Calculated properties

formula & space group & case & experiment & method & remark & result \\
\hline
NaO3Cl & P21/m & - & - & DFT-PBEsol & doubtful & directionally averaged hole effective mass (harmonic mean) 2.886 m_e \\
zinc-blende GaN & F-43m & at 4.5 GPa & GaN (cubic, F-43m) at ambient pressure: band gap = 3.3 eV & DFT-HSE06 & - & calculated band gap 2.98 eV \\
HfW$_{3}$Si$_{3}$Ge & Pm, monoclinic & - & - & optB88-vdW & doubtful: it includes the strain energy of another functional's geometry & ΔH$_{f}$ -0.02 eV/atom \\
Sn$_{3}$Sb$_{2}$ & Pn-3m, cubic & - & - & DFT-r2SCAN & doubtful: the k-mesh, or the interpolation on it, may be too coarse & density of states within about 0.2 eV of the Fermi energy 0.330 states/eV per atom \\
ordered W$_{0.5}$Mo$_{0.5}$S$_{1.5}$Se$_{0.5}$ & P3m1, trigonal & - & - & PBE+D3(BJ) & - & lattice parameter along the a axis 3.183 Å; lattice constant c 12.26 Å; mass density 7.022 g/cm3; average nearest-neighbour interatomic distance 2.426 Å; shortest center-to-vertex distance in the Se coordination polyhedron 2.525 Å; first-shell Se bond distance (max.) 2.525 Å \\
AuBiO$_{2}$ & P4mm, tetragonal & in the unit cell of AgBiO$_{2}$ & - & PBE+D4 & doubtful & density of states within about 0.2 eV of the Fermi energy 0.205 states/eV per atom \\
CoFe & Cmmm, orthorhombic & - & Fe0.5Co0.5 (alloy): ordered moment = 2.9 μB (for Fe, neutron diffraction) & DFT-PBEsol & - & spin polarization ratio near the Fermi energy -64.21 %; largest local spin magnetic moment μ$_{spin}$ 2.520 μB \\
CaNi$_{2}$O$_{4}$ & I4$_{1}$/a, tetragonal & - & - & DFT-PBEsol & - & lattice parameter along the a axis 5.607 Å; lattice constant c 9.452 Å; mass density 4.949 g/cm3; average nearest-neighbour interatomic distance 1.890 Å; shortest center-to-vertex distance in the Ca coordination polyhedron 2.405 Å; first-shell Ca bond distance (max.) 2.431 Å \\
ordered W$_{0.5}$Mo$_{0.5}$N & P3m1, trigonal & - & - & PET-OMat-S (machine-learned potential) & - & bulk modulus 280 GPa \\
Ag$_{2}$ZnPbS$_{4}$ & I-42m, tetragonal & biaxially strained by +1.2% in the (100) plane & - & DFT-PBE & - & calculated band gap 0.00 eV \\
SrPbTi$_{2}$O$_{6}$ & Pmn2$_{1}$, orthorhombic & - & - & SevenNet-l3i5 (machine-learned potential) & - & highest zone-center phonon frequency of the computed cell 785.6 cm^-1 \\
3C-SiC & F-43m & +3% biaxial strain in the (001) plane & unstrained SiC (3C (zinc blende), F-43m): highest zone-centre phonon = 797.5 cm⁻¹ (292 K, FTIR reflectance) & DFT-PBEsol & without LO-TO splitting & highest phonon wavenumber at q = 0 (without LO–TO splitting) 753 cm^-1 \\
Ca$_{2}$TiSiO$_{6}$ & P4/mmm, tetragonal & P4/mmm ordering, 33% unlike pairs & Ca2TiSiO6 (Fm-3m): volume = 10.17 Å³/atom (diffraction) & rigid-ion Morse (force field) & - & mean atomic volume 10.5 Å3/atom \\
TiPtSe$_{2}$Te$_{2}$ & Pm, monoclinic & - & - & DFT-PBE & - & calculated band gap 0.00 eV \\
FePt$_{2}$Ni$_{9}$ & Cmmm, orthorhombic & - & - & DFT-PBE & - & density of states within about 0.4 eV of the Fermi energy 1.286 states/eV per atom; spin polarization ratio near the Fermi energy -55.98 %; largest local spin magnetic moment μ$_{spin}$ 2.919 μB \\
wurtzite indium arsenide & - & biaxially strained by +2% in the (0001) plane & InAs (wurtzite, P63mc): band gap = 0.44 eV (nanostructure, 300 K, polarized photocurrent spectroscopy) & DFT-PBEsol & - & calculated band gap 0.00 eV \\
Al4 Fe1 Hg1 Se8 & F4̄3m, cubic & on the lattice of HgFeAl4S8 & - & DFT-PBE & - & net magnetization 0.28 μB per atom \\
tetragonal LiYO2 & I41/amd & - & a = 4.44, c = 10.35 Å (tetragonal, α-LiFeO2 type, X-ray diffraction); LiYO2 (phase not stated): density = 4.12 g/cm³ & DFT-PBEsol & - & mass density 4.233 g/cm3; average nearest-neighbour interatomic distance 2.223 Å; lattice parameter along the a axis 4.407 Å; lattice constant c 10.33 Å; mean distance d$_{avg}$ of the 6 nearest atoms from the Y site 2.246 Å \\
ordered Mg$_{0.5}$Cd$_{0.5}$O & P3m1, trigonal & - & - & DFT-PBEsol & - & bulk modulus 107 GPa \\
InAuSe & P4/mmm & - & - & DFT-r2SCAN & doubtful & density of states within about 0.2 eV of the Fermi energy 0.461 states/eV per atom; average Fermi velocity 6.632 10⁵ m/s \\
Ti13Ta9Ni8 & R3m & - & - & DFT-PBE & - & lattice parameter along the a axis 8.746 Å; lattice constant c 21.75 Å \\
calcite-type scandium borate & - & - & refractive index = 1.872 (at 589 nm, greatest principal value, handbook value in mineralogists' notation) & DFT-PBE & - & wavenumber of the lowest-lying optical phonon at the Brillouin zone centre (negative if imaginary) 182.8 cm^-1; orientationally averaged electronic relative permittivity ε$_{r}$,∞ 3.907; direction-averaged n(0) 1.977; n$_{e}$ − n$_{o}$ -0.095 \\
fcc tantalum & - & - & - & DFT-PBE & - & density of states within about 0.2 eV of the Fermi energy 1.230 states/eV per atom; average Fermi velocity 5.523 10⁵ m/s \\
yttrium niobate (YNbO$_{4}$) & P-4m2, tetragonal & - & YNbO4 (C2/c): band gap = 4.1 eV (powder, absorption edge and luminescence excitation) & DFT-HSE06 & - & calculated direct gap E$_{g}$,dir 3.505 eV \\
ZrSnHf2Si4O16 & Immm & - & - & DFT-PBE & - & directionally averaged hole effective mass (harmonic mean) 1.771 m_e \\
CoPtPdNi & Cmmm & - & - & WC & - & net magnetization 0.80 μB per atom \\
LaMnRuSi$_{2}$ & I-4m2, tetragonal & +1.5% [100] uniaxial strain & - & DFT-r2SCAN & - & net magnetization 0.53 μB per atom \\
ordered Ge$_{0.75}$Si$_{0.25}$O$_{2}$ & R-3, rhombohedral & biaxially strained by -2.4% in the (0001) plane & - & HSE06@PBE & - & calculated direct gap E$_{g}$,dir 3.740 eV \\
LuNi$_{4}$Sn & F-43m, cubic & +1% biaxial (001) strain at constant perpendicular cell length & - & DFT-PBEsol & - & average nearest-neighbour interatomic distance 2.583 Å; shortest center-to-vertex distance in the Ni coordination polyhedron 2.444 Å; first-shell Ni bond distance (max.) 2.463 Å \\
Zn$_{2}$CdO$_{3}$ & Cmc2$_{1}$, orthorhombic & - & - & PET-OMat-S+D3(BJ) (machine-learned potential) & - & wavenumber of the lowest-lying optical phonon at the Brillouin zone centre (negative if imaginary) 71.54 cm^-1 \\
EuSrO$_{2}$ & Pm, monoclinic & - & - & DFT-PBE & - & mass density 6.678 g/cm3; average nearest-neighbour interatomic distance 2.547 Å; lattice parameter along the a axis 6.282 Å; b-axis lattice constant 3.622 Å; lattice constant c 8.904 Å; β angle of the conventional unit cell 90.01 degrees \\
HfTiN2 & P-6m2 & - & - & MACE-MPA-0 (machine-learned potential) & - & elastic stiffness constant C$_{44}$ 126.3 GPa; ν$_{VRH}$ 0.246; isotropic aggregate V$_{P}$ 6.906 km s⁻¹; v$_{t}$ (polycrystal) 4.008 km s⁻¹; Debye temperature from elastic constants 602.5 K \\